Simulation summary

At the DFT (r2SCAN) level, C2 N4 Nb4 Ta1 V1 (space group Cm, monoclinic) (uniaxial ε_[100] = +2%, ε⊥ = 0) shows a mean distance to the nearest neighbour of 2.216 Å, a shortest distance from Ta to its first shell of neighbours of 2.220 Å and a longest distance from Ta to its first shell of neighbours of 2.230 Å.

According to DFT (PBE), ZrSi3O8 (space group Fmm2) (-2% uniaxial strain along [001]) has a mean electron effective mass of 0.70 m_e.

At the GW (G0W0@PBE) level, Mg2 S3 Se1 Zn2 (space group P3m1, trigonal) (under biaxial strain of +2.4% in the (10-10) plane) shows a theoretical smallest direct gap of 3.143 eV.

Experimentally, Ni (Fm-3m) has an ordered moment of 0.6 μB (for Ni, reduced to saturation at 0 K). According to DFT (r2SCAN), Ni (space group Fm-3m) (spins ferromagnetic) has a largest spin moment on one atom of 0.747 μB.

According to HSE06@PBE, H2 Mo1 O6 Sn1 (space group R-3, rhombohedral) has a theoretical band gap of 3.2 eV.

According to DFT (PBE), Ba2 Ca1 Ir1 O6 (space group Fm-3m, cubic) (ε_[001] = +2.4%, uniaxial) (remark: not the ground state; doubtful) has a density of states within about 0.2 eV of the Fermi level of 0.173 states/eV per atom, a spin polarisation near the Fermi level of 23.02 %, a largest spin moment on one atom of 1.124 μB and an energy relative to the unstrained cell of 4.457 meV/atom.

When WS2 (P63/mmc) is measured, the Young's modulus is 302.4 GPa (monolayer). According to DFT (LDA), 3R-tungsten disulphide has a shear modulus (Hill average) of 54.40 GPa, a Young's modulus (Hill average) of 130.6 GPa, an elastic constant C11 of 270.4 GPa, an elastic constant C12 of 62.17 GPa and an elastic constant C13 of 20.03 GPa.

According to DFT (PBEsol), C2 Sc1 Ta1 (space group R-3m, rhombohedral) (under biaxial strain of -0.8% in the (0001) plane) has a strain normal to the (0001) plane of 0.463 %.